When WZ InP (+0.75% uniaxial deformation along [1-100]) is calculated with PBEsol, the cell volume per atom is 25.5 Å³/atom. Experiment gives unstrained InP (F-43m) a volume of 25.27 Å³/atom (diffraction).

We ran r²SCAN+rVV10 on orthorhombic NiV2 in #69 and found that its cell volume per atom is 12.0 Å³/atom.

We ran revM06 on MgH2CdO2Cl2 in P3m1 and found that its cell volume per atom is 14.0 Å³/atom.

When cubic BaCaNiO6Sb in #216 is calculated with HSE12, the cell volume per atom is 12.0 Å³/atom.

When rhombohedral Al2As4Ga3P in #160 is calculated with PBEsol0, the cell volume per atom is 21.9 Å³/atom.

When rhombohedral GeMg2O5Zn2 in #160 is calculated with BEEF-vdW, the cell volume per atom is 13.3 Å³/atom.

When orthorhombic Ag2CaSi4SrZn2 in #21 is calculated with MACE-MPA-0 (machine-learned potential), the cell volume per atom is 19.4 Å³/atom.

When black P (-2.25% uniaxial deformation along [100]) is calculated with LDA, the cell volume per atom is 17.6 Å³/atom. Measurements on unstrained P (Cmce) find a volume of 19.03 Å³/atom (293 K, diffraction).

When tetragonal InSc2Zr in #123 ((001) biaxial strain, ε = -2%) is calculated with LDA, the cell volume per atom is 21.2 Å³/atom.

We ran PET-OMat-S (machine-learned potential) on tetragonal Ba2CaCuSr in #123 and found that its cell volume per atom is 47.9 Å³/atom.

We ran PBEsol+D3(BJ) on antifluorite K2Se in Fm-3m and found that its cell volume per atom is 34.8 Å³/atom. As measured, it has a volume of 37.69 Å³/atom (diffraction).

We ran PBEsol on rhombohedral AlAsGa3N3 in #160 and found that its cell volume per atom is 13.6 Å³/atom.

We ran PET-OMAD-S (machine-learned potential) on B3 BeS and found that its cell volume per atom is 14.2 Å³/atom.

When Cs2Na2Mg4SbAs3 in I4mm is calculated with PBEsol, the cell volume per atom is 29.8 Å³/atom.

When orthorhombic Cr2MoNb2Ta in #65 ((010) biaxial strain, ε = +2.4%) is calculated with r2SCAN, the cell volume per atom is 15.8 Å³/atom.

We ran r²SCANh+SOC on rhombohedral BaCaO6Se2 in #148 and found that its cell volume per atom is 16.7 Å³/atom.

When rhombohedral Ag2O6SiTe in #146 is calculated with vdW-DF3-opt1, the cell volume per atom is 12.3 Å³/atom.

We ran r²SCANh on rhombohedral As3Be4Na in #166 and found that its cell volume per atom is 15.9 Å³/atom.

When cubic Mg6O8Sn in #225 is calculated with MS1, the cell volume per atom is 10.4 Å³/atom.

When trigonal Cd5S4SnTe2 in #156 is calculated with vdW-DF3-opt1, the cell volume per atom is 29.1 Å³/atom.

When tetragonal AuHfPt2 in #139 ((001) biaxial strain, ε = +1%) is calculated with r²SCAN+D3(BJ)-ATM, the cell volume per atom is 16.7 Å³/atom.

We ran PBEsol on trigonal CaHg2Sn2Sr in #156 and found that its cell volume per atom is 26.7 Å³/atom.

When monoclinic BaNbO6Ta in #8 (+0.75% uniaxial deformation along [001]) is calculated with r²SCAN+SOC, the cell volume per atom is 15.8 Å³/atom.

We ran Stillinger-Weber (force field) on monoclinic Cd3HgTe6Zn2 in #8 ((100) biaxial strain, ε = +3%) and found that its cell volume per atom is 32.8 Å³/atom.

We ran HSE06 on CdZnSi2As4 in I-4 (+2% biaxial strain in the (100) plane) and found that its cell volume per atom is 23.3 Å³/atom.

We ran r2SCAN on trigonal C3HfW2 in #164 and found that its cell volume per atom is 11.0 Å³/atom.

We ran PET-MAD-S 1.6 (machine-learned potential) on orthorhombic Au2BaP4 in #70 ((010) biaxial strain, ε = +1%) and found that its cell volume per atom is 23.6 Å³/atom. In the lab, unstrained Au2BaP4 (Fddd) shows a volume of 22.54 Å³/atom (293 K, diffraction).

When hexagonal AsAuSr in #187 is calculated with PBEsol, the cell volume per atom is 24.1 Å³/atom.

When CaZn3W4O16 in P2 is calculated with PBEsol, the cell volume per atom is 11.4 Å³/atom.

When hexagonal Cu2MgY in #194 is calculated with PET-OMAD-S (machine-learned potential), the cell volume per atom is 18.0 Å³/atom.

We ran LDA on orthorhombic Mg2SSe2Zn in #44 and found that its cell volume per atom is 23.4 Å³/atom.

When Rb2HfCl4Br2 in I4/m is calculated with optB88-vdW, the cell volume per atom is 30.1 Å³/atom.